DFT results

1. ordered Sc0.8In0.2N [C2/m]: HSE03 calculated largest energy gap near the Fermi level 1.564 eV, calculated occupied-unoccupied gap 1.564 eV
2. KCaCO3F [P-6m2], neutral O vacancy, 28-atom cell: HSEsol calculated largest energy gap near the Fermi level 4.493 eV, calculated occupied-unoccupied gap 4.493 eV
3. rock-salt ZnO [Fm-3m]: PBE0@PBE calculated largest energy gap near the Fermi level 3.465 eV, calculated occupied-unoccupied gap 3.465 eV; vs measured: ZnO (P63mc): band gap 3.37 eV (powder, 10 K, photoluminescence)
4. ordered Sn0.25Si0.75 [R3m], substitutional germanium on the silicon site (next to 3 Si and 1 Sn), 1 in every 21 substituted: PBE0@PBE calculated largest energy gap near the Fermi level 1.269 eV, calculated occupied-unoccupied gap 1.269 eV
5. GeC3O8 [C2]: TPSS calculated largest energy gap near the Fermi level 4.442 eV, calculated occupied-unoccupied gap 4.442 eV
6. pyrargyrite (Ag3SbS3) [R3c], neutral Sb vacancy, 28-atom cell: PBE+D3 calculated largest energy gap near the Fermi level 0.808 eV, calculated occupied-unoccupied gap 0.000 eV; vs measured: undoped Ag3SbS3 (R3c): band gap 1.91 eV (single crystal, 300 K, optical absorption edge)
7. rock-salt MgO: DFT-HSE06 calculated largest energy gap near the Fermi level 6.481 eV, calculated occupied-unoccupied gap 6.481 eV; vs measured: band gap 7.8 eV (magnesia)
8. AlInScN3 [P-3m1], substitutional hafnium on the scandium site, 1 in every 8 substituted: DFT-r2SCAN calculated largest energy gap near the Fermi level 2.029 eV, calculated occupied-unoccupied gap 0.000 eV
9. AlInCdO4 [R3m], neutral oxygen-site vacancy (site 2 of 4), cell size N_atoms = 28: AM05 calculated largest energy gap near the Fermi level 0.326 eV, calculated occupied-unoccupied gap 0.027 eV
10. Sr2Na2CS [P-6]: DFT-PBE (remark: doubtful) calculated largest energy gap near the Fermi level 0.302 eV
11. GeSi2N4 [Cc]: PBEsol0 calculated largest energy gap near the Fermi level 5.497 eV, calculated occupied-unoccupied gap 5.497 eV
12. ordered AlTe0.5Se0.5 [R3m]: PBE+D3(BJ) calculated largest energy gap near the Fermi level 0.832 eV, calculated occupied-unoccupied gap 0.832 eV
13. beta-Ga2Se3: DFT (LDA) calculated largest energy gap near the Fermi level 0.851 eV, calculated occupied-unoccupied gap 0.851 eV; vs measured: band gap 1.98 eV (β, 300 K, indirect, optical absorption)
14. BiLi3 [P6_3/mmc], substitutional antimony on the bismuth site, 1 in every 6 substituted: revPBE+D3(BJ) calculated largest energy gap near the Fermi level 0.429 eV, calculated occupied-unoccupied gap 0.429 eV; vs measured: undoped BiLi3 (Fm-3m): band gap 0.7 eV (thermal gap)
15. BiNa3O4 [P2/c], substitutional lithium on the sodium site (site 3 of 3), 1 in every 12 substituted: PBE0@PBE (remark: doubtful) calculated largest energy gap near the Fermi level 3.343 eV; vs measured: undoped BiNa3O4 (monoclinic, P2/c): band gap 2.61 eV (powder)
16. Be2RbBO3F2 [R32]: DFT-r2SCAN calculated largest energy gap near the Fermi level 6.759 eV, calculated occupied-unoccupied gap 6.759 eV; vs measured: optical gap 7.75 eV (UV absorption edge)
17. Zr3S2Se4 [P-3m1], neutral Se-on-S antisite, 36-atom cell: DFT (LDA) calculated largest energy gap near the Fermi level 0.225 eV, calculated occupied-unoccupied gap 0.225 eV
18. vacancy-ordered double perovskite HfCs2Cl6: DFT-HSE06 calculated largest energy gap near the Fermi level 5.594 eV, calculated occupied-unoccupied gap 5.594 eV; vs measured: optical gap 5.6 eV (powder, photoluminescence excitation maximum of the intrinsic 375 nm emission)
19. ordered Ge0.25Si0.75O2 [P2/m], substitutional bismuth on the silicon site (site 2 of 2), 1 in every 12 substituted: DFT-HSE06 calculated largest energy gap near the Fermi level 2.094 eV, calculated occupied-unoccupied gap 1.208 eV, total magnetization of the cell 1 μB, highest spin magnetic moment among all atomic sites 0.159 μB
20. B20 OsSi, neutral osmium-site vacancy, cell size N_atoms = 32: RPBE calculated largest energy gap near the Fermi level 0.365 eV, calculated occupied-unoccupied gap 0.000 eV; vs measured: undoped OsSi (P213): band gap 0.34 eV (direct)
21. ordered MoSe0.5Te1.5 [P3m1]: PBE0@PBE calculated largest energy gap near the Fermi level 1.675 eV, calculated occupied-unoccupied gap 1.675 eV
22. cubic diamond (C): DFT-r2SCAN calculated largest energy gap near the Fermi level 4.366 eV, calculated occupied-unoccupied gap 4.366 eV; vs measured: band gap 5.47 eV (diamond, 300 K)
23. 2H-WS2, neutral native sulfur interstitial, cell size N_atoms = 24: rev-vdW-DF2 calculated largest energy gap near the Fermi level 0.797 eV, calculated occupied-unoccupied gap 0.797 eV; vs measured: undoped WS2 (P63/mmc): band gap 1.35 eV (indirect)
24. GeSb2Te4 [R3m], S substituting for Te (next to 3 Sb), 1 in 16: r2SCANh calculated largest energy gap near the Fermi level 0.533 eV, calculated occupied-unoccupied gap 0.533 eV
25. ZnCd2MgO4 [Pm], neutral zinc-on-cadmium antisite (site 1 of 2), cell size N_atoms = 32: revPBE calculated largest energy gap near the Fermi level 0.758 eV, calculated occupied-unoccupied gap 0.758 eV
26. ordered Sc0.5Ga0.5N [P-4m2], substitutional oxygen on the nitrogen site, doped with 6.25% oxygen: DFT-PBEsol calculated largest energy gap near the Fermi level 1.769 eV, calculated occupied-unoccupied gap 0.000 eV
27. GeSb2SeTe3, neutral Te vacancy (next to 3 Ge and 3 Sb) in a sheet, 28-atom cell: PBE0@PBE calculated largest energy gap near the Fermi level 1.196 eV, calculated occupied-unoccupied gap 1.196 eV
28. BiSbTe3, substitutional chlorine on the tellurium site (next to 2 Bi and 1 Sb) in a sheet, 1 in every 12 substituted: optB88-vdW calculated largest energy gap near the Fermi level 0.634 eV, calculated occupied-unoccupied gap 0.000 eV
29. Bi2Sb2S3Te3 [Cm], neutral Sb vacancy (3-fold site), 30-atom cell: r2SCAN+D3(BJ) calculated largest energy gap near the Fermi level 0.404 eV, calculated occupied-unoccupied gap 0.000 eV
30. Sn3Si5 [P-43m]: HSE06@PBE calculated largest energy gap near the Fermi level 0.916 eV, calculated occupied-unoccupied gap 0.916 eV
31. rutile-type CaBr2 [P42/mnm], neutral Br vacancy, 24-atom cell: HSE06@PBE calculated largest energy gap near the Fermi level 3.691 eV, calculated occupied-unoccupied gap 0.959 eV, total magnetization of the cell 1 μB, highest spin magnetic moment among all atomic sites 0.034 μB
32. InSb3Se3Te3, nanosheet: DFT-PBEsol calculated largest energy gap near the Fermi level 0.484 eV, calculated occupied-unoccupied gap 0.484 eV